First-principles data

formula  symmetry  case  functional  remark  result  experiment
Ca3La3Cr2N7  R3  -  r²SCAN  -  crystallographic density D_x 5.29 g/cm^3; energy above the lowest-energy combination of other phases 16 meV atom⁻¹; E_coh 5.13 eV atom⁻¹  -
Mn5H2F8  I41md  -  r2SCAN+U  -  formation energy per atom -2.33 eV atom⁻¹  -
Ca2HgSn  Fm-3m  -  r²SCAN  -  crystallographic density D_x 5.93 g/cm^3; energy above the lowest-energy combination of other phases -56 meV atom⁻¹; E_coh 2.71 eV atom⁻¹  -
CdI2-type zirconium diselenide  -  -  HSE  -  calculated bandgap 0.96 eV  band gap 1.18 eV
Cs2BaBr4  I-42d  -  r2SCAN+rVV10  -  crystallographic density D_x 4.47 g/cm^3; energy above the lowest-energy combination of other phases 29 meV atom⁻¹; E_coh 3.63 eV atom⁻¹  Cs2BaBr4 (phase not stated): density 4.4 g/cm³ (Eu-doped)
Pt2SnS6  P-31m  -  HSE06+D3  -  formation energy per atom -0.46 eV atom⁻¹  -
YIr3Si2  Imma  -  r²SCAN  -  elastic shear modulus 114.7 GPa; Young's modulus E 293 GPa  -
SrZrO3 (strontium zirconate)  Imma  -  r²SCAN  -  calculated E_g^dir 4.27 eV  -
PaI3 (protactinium triiodide)  P63/mmc  -  r2SCAN+rVV10  -  cell volume per atom 48.6 Å³/atom  -
Ba2ZnB6O12  P-1  -  r²SCAN  -  calculated bandgap 4.84 eV  -
Ta4W3Os2  C2/m  -  GGA-PBE  -  cell volume per atom 16.6 Å³/atom  -
BeC3N2  P21  -  r²SCAN  -  cell volume per atom 7.9 Å³/atom  -
VO(PO4)·H2O  P21  -  r2SCAN+D4  -  crystallographic density D_x 2.65 g/cm^3; energy above the lowest-energy combination of other phases 26 meV atom⁻¹  -
NaMn2SbTe  I4mm  -  r²SCAN  -  maximum on-site magnetic moment 4.16 Bohr magnetons; J_s 0.00 T; E(lowest non-FM order) − E(FM) -350 meV per magnetic atom  -
KSrTaO4  Cmcm  -  r²SCAN  -  formation energy per atom -2.97 eV atom⁻¹  -
IrPSe  P213  -  r²SCAN  -  crystallographic density D_x 10.13 g/cm^3; E_coh 5.09 eV atom⁻¹  density 10.3 g/cm³ (pyrite type, 298 K, ordered, X-ray density)
Li4AgI5  I-4  -  HSE  -  calculated bandgap 4.61 eV  -
Nd2CrN2S  Pmmn  -  HSE  4f levels left out  calculated bandgap 0.61 eV  -
SrHfAs2  R-3m  -  r²SCAN  -  cell volume per atom 24.6 Å³/atom  -
LiCuS  Cmme  -  r2SCAN+rVV10  -  magnetic moment 0.00 μ_B/atom  -
Ta3NbWB5  Amm2  -  GGA-PBE  -  crystallographic density D_x 12.97 g/cm^3; energy above the lowest-energy combination of other phases -5 meV atom⁻¹; E_coh 7.84 eV atom⁻¹; electronic density of states at the Fermi level N(E_F) 0.26 per eV per atom  -
Ba5(S3)(HF2)2F6  P1  start: HSE06  G₀W₀@HSE06  -  smallest direct quasiparticle gap from G0W0 on top of HSE06 4.48 eV; smallest vertical gap relative to the band gap E_g, both from HSE06-based G₀W₀ 0.07 eV  -
K2MnCl2F4  I4/mmm  -  HSE  -  HSE06 band gap reduction on ferromagnetic spin alignment 0.22 eV; FM-state bandgap (HSE06) 3.17 eV  -
NiGa  P6/mmm  -  r²SCAN  -  cell volume per atom 13.9 Å³/atom  NiGa (Pm-3m): volume 12.09 Å³/atom (diffraction)
Li2AlB  F-43m  -  r²SCAN  -  crystallographic density D_x 2.01 g/cm^3; E_coh 3.17 eV atom⁻¹  -
V2SF2  R3m  -  r²SCAN  -  magnetic moment 0.00 μ_B/atom  -
CoF3 (cobalt trifluoride)  C2/c  -  r2SCAN+U  -  altermagnetic (AM) stabilisation energy ΔE = min(E_non-AM) − min(E_AM) 34.6 meV per magnetic atom; avg. altermagnetic splitting ΔE_avg 0.061 eV; largest altermagnetic splitting between spin-up and spin-down bands 0.27 eV  -
FeAl2O4 (iron aluminate)  I41/amd  -  a test of r2SCAN+U's magnetic order (no splitting calculated)  -  average altermagnetic spin splitting (HSE06) 0.000 eV  -
NaNbS6  Cc  -  r²SCAN  -  crystallographic density D_x 2.95 g/cm^3; energy above the lowest-energy combination of other phases -12 meV atom⁻¹; E_coh 3.93 eV atom⁻¹  -
CaPr2S4  I-42d  -  HSE  -  crystallographic density D_x 4.69 g/cm^3; energy above the lowest-energy combination of other phases 13 meV atom⁻¹  -
FeVF8  C2/m  -  r2SCAN+rVV10  -  magnetic moment 0.00 μ_B/atom  -
CaVO3  C2/c  -  r2SCAN+U  -  maximum on-site magnetic moment 0.75 Bohr magnetons; J_s 0.00 T; E(lowest non-FM order) − E(FM) -18 meV per magnetic atom  -